Simulation summary

CuKMnS$_{2}$ in No. 119 by DFT-r2SCAN => density 3.61 g/cm³, energy above competing phases -17 meV/atom, cohesive energy 3.81 eV/atom
CaLi$_{2}$O$_{2}$ in No. 164 by HSE06+D3 => calculated least direct gap 7.11 eV, density 2.89 g/cm³, energy above competing phases 35 meV/atom
PbS$_{2}$Sn in No. 160 by r²SCAN+rVV10 => density 6.41 g/cm³, energy above competing phases 54 meV/atom, cohesive energy 3.72 eV/atom; vs experiment: PbS2Sn (teallite, Pnma): density 6.36 g/cm³ (measured specific gravity)
B$_{2}$In$_{3}$O$_{12}$Ta$_{3}$ in No. 189 by r²SCAN+rVV10 with independent particles and HSE06's gap, at 589 nm => birefringence at 589 nm, if that lies below the direct gap 0.041, refractive index at 589 nm, if that lies below the direct gap 2.40
B$_{4}$Mn$_{2}$Nb in No. 71 by DFT-r2SCAN => density 6.58 g/cm³, energy above competing phases -14 meV/atom, cohesive energy 5.98 eV/atom, states at Fermi level 0.25 per eV per atom
LaPd2In in P63/mmc by DFT-r2SCAN => volume 22.1 Å³/atom; vs experiment: volume 21.84 Å³/atom (293 K, diffraction)
Cu$_{2}$SiTe$_{3}$ in No. 44 by DFT-r2SCAN => formation energy -0.11 eV/atom
Rb2(N3)Br in R-3m by DFT-r2SCAN => net magnetic moment 0.00 μB/atom
BaBi$_{2}$Hg$_{2}$ in No. 166 by r²SCAN+rVV10 => formation energy -0.48 eV/atom
BiLiPt in No. 216, wavelength: 633, thickness: 10 by r²SCAN, from the optical spectrum => plasma energy of the free electrons 6.49 eV
RbGeSiH in Pmn21 by DFT-r2SCAN => calculated Kane energy of the transition across the least direct gap 0.00 eV, calculated height of the onset of absorption above the band gap 0.57 eV
NaNbOF4 in Cc by GW (G0W0@r²SCAN) => calculated band gap 7.84 eV
O$_{4}$RbVZn in No. 159 by G0W0@r²SCAN => least direct gap by G0W0 from r2SCAN 6.36 eV, excess of the least direct gap over the band gap by G0W0 from r2SCAN 0.00 eV
HfZr2CdB4 in P-6m2 by DFT-r2SCAN => formation energy -0.81 eV/atom
BiPtTl in No. 216 by DFT-PBEsol => volume 24.7 Å³/atom
LiMoO$_{6}$Ta in No. 159 by DFT (LDA) => formation energy -2.62 eV/atom
BeH$_{2}$Rh$_{2}$ in No. 139 by DFT-PBEsol => volume 7.9 Å³/atom
Li3Ti4(N3)N6 in C2/m by r²SCAN+D4 => calculated least direct gap 1.73 eV
NaDyPb2 in P4/mmm by DFT-r2SCAN => density 9.22 g/cm³, states at Fermi level 0.356 per eV per atom
CuAsP in P21/c by DFT-r2SCAN => formation energy -0.05 eV/atom
Br$_{2}$Hg$_{2}$Se in No. 119 by r²SCAN+D4 => volume 32.0 Å³/atom
Hf$_{2}$NaS$_{4}$ in No. 10 by r²SCAN+rVV10 => net magnetic moment 0.00 μB/atom
bismuth telluride (Bi$_{2}$Te$_{3}$) in No. 12 by r²SCAN+rVV10 => density 7.51 g/cm³, energy above competing phases 27 meV/atom, cohesive energy 2.76 eV/atom; vs experiment: Bi2Te3 (R-3m): cohesive energy 2.34 eV per atom (heats of formation); Bi2Te3 (hexagonal, R-3m): density 7.859 g/cm³ (298 K)
AuLuSe$_{5}$Zn$_{3}$ in No. 156 by r²SCAN+rVV10 => net magnetic moment 0.00 μB/atom
LiNbS$_{2}$ in No. 160 by r²SCAN, of the electrons alone => refractive index 3.403
As$_{2}$MoSe$_{2}$W in No. 38 by DFT-r2SCAN => density 8.01 g/cm³, energy above competing phases 126 meV/atom, cohesive energy 4.38 eV/atom
LiNbF6 in Fm-3m by DFT-HSE06 => calculated least direct gap 7.43 eV
Cl$_{6}$Li$_{2}$Te in No. 162 by r²SCAN+rVV10 => density 2.84 g/cm³, energy above competing phases 9 meV/atom, cohesive energy 2.89 eV/atom
cadmium hafnate (CdHfO$_{3}$) in No. 161 by DFT-r2SCAN => net magnetic moment 0.00 μB/atom
CdIn2Te3 in P3m1 by r²SCAN+rVV10 => density 5.70 g/cm³, cohesive energy 2.75 eV/atom
CaPb$_{3}$ in No. 221 by isotropic Eliashberg theory in PBEsol => superconducting temperature by isotropic Eliashberg theory 0.1 K; vs experiment: superconducting temperature 0.84 K (L1_2)
AgCsMoS$_{4}$ in No. 82 by r²SCAN+rVV10 => volume 27.3 Å³/atom